Computed values

Ti3Zn [Pm-3n] was studied in PET-OMAD-S (machine-learned potential), where its enthalpy of formation equals -0.12 eV atom⁻¹. Within DFT-HSE06, BaMnSn [P4/nmm] is found to have a B0 of 34 GPa. Sn2AsPS6 [R3] was studied in optB88-vdW, where its conduction-band effective mass equals 0.43 m0. HfRuNiZn [Pmmm] was studied in PET-OMat-S (machine-learned potential), where its VRH shear modulus G equals 72.05 GPa, its E_Hill equals 189.2 GPa, its Voigt-Reuss-Hill Poisson ratio ν_VRH equals 0.313, its longitudinal wave velocity of the polycrystalline aggregate equals 4.805 km/s, its speed of sound (shear waves, polycrystal) equals 2.508 km/s and its Debye characteristic temperature from elastic data equals 341.6 K. ordered Mg0.8Zn0.2S0.4Se0.2Te0.4 [Cm] was studied in DD-RSH-CAM+SOC, where its computed Eg equals 3.04 eV. Within DFT-HSE06, NbVO5 [P4/nmm] (pressurized to 3 GPa) is found to have a computed Eg of 3.16 eV. Within DFT-r2SCAN, Rh5Ni [P4/mmm] (-2% uniaxial strain along [001]) is found to have an average transverse strain of 0.690 %. InGa2B2As5 [R3m] was studied in vdW-DF3-opt1 (remark: doubtful: it includes the strain energy of another functional's geometry), where its enthalpy of formation equals 0.09 eV atom⁻¹. Within DFT-PBEsol, Cs2Na2TiTe4 [C222] (remark: without LO-TO splitting) is found to have a highest Γ-point phonon frequency of 283 1/cm. ordered Ge0.625Si0.375 [Pm] ((001) in-plane biaxial strain of +3.6%, no out-of-plane cell relaxation) was studied in r2SCAN+rVV10, where its energy difference ΔE with respect to the unstrained lattice equals 34.26 meV atom⁻¹ and its mean in-plane stress (negative in compression) equals 6.526 GPa. TiZr2V [F-43m] (on the lattice of TiNb2V) was studied in AM05, where its density of states within about 0.2 eV of the Fermi energy equals 1.696 states/eV per atom and its average vF equals 3.399 10⁵ m/s. Within optPBE-vdW, BSiPN4 [R3] (remark: without LO-TO splitting) is found to have a highest Γ-point phonon frequency of 1348 1/cm. InGa3BSb5 [R3m] was studied in r2SCAN+SOC, where its enthalpy of formation equals 0.01 eV atom⁻¹. ordered Ge0.5Si0.5C [P-6m2] (-0.5% strain applied along the [11-20] axis) was studied in HSE06+D3(BJ), where its V/N equals 14.0 Å3/atom. Within PBEsol+DMFT, CuPSe [Pmn21] is found to have a largest paramagnetic-state d-shell local moment at long times of 0.009 μB, a largest equal-time local magnetic moment of any d shell of 0.483 μB and a m*/m_band of 1.007. In experiments on Sr2MnWO6 (P21/c), the ordered moment is 4.54 μB (for Mn, 2.4 K, neutron powder diffraction). Sr2MnWO6 [I4/m] was studied in DFT-r2SCAN (remark: not the ground state), where its maximum local spin moment equals 4.299 μB. Experimentally, NaBF4 (Cmcm) has a volume of 12.11 Å³/atom (diffraction). ferruccite (NaBF4) was studied in DFT-r2SCAN, where its V/N equals 11.6 Å3/atom. Within DFT-PBEsol, Ga4PAs2Sb [I-4] is found to have a B0 of 67 GPa. Within DFT-PBEsol, Ca2PtZn [Amm2] is found to have a B0 of 49 GPa. Within DFT-HSE06, Ge2CdS2Te [P3m1] is found to have an enthalpy of formation of -0.22 eV atom⁻¹. Experiment gives Ag3CuS2 (I41/amd) a volume of 18.41 Å³/atom (diffraction). Within DFT-r2SCAN, Ag3CuS2 [R-3m] is found to have a V/N of 24.2 Å3/atom. ordered Zr0.5Ti0.5Zn2 [F-43m] was studied in PET-OMat-S (machine-learned potential), where its VRH shear modulus G equals 59.74 GPa, its E_Hill equals 149.8 GPa, its elastic stiffness constant C11 equals 179.1 GPa, its elastic stiffness constant C12 equals 62.64 GPa, its elastic stiffness constant C44 equals 60.77 GPa and its Voigt-Reuss-Hill Poisson ratio ν_VRH equals 0.254. Within PET-MAD-S 1.6 (machine-learned potential), NaGaSi [P63/mmc] is found to have an enthalpy of formation of -0.15 eV atom⁻¹. Sn7Ge6Pb3 [Pm] was studied in DFT (LDA), where its enthalpy of formation equals 0.10 eV atom⁻¹.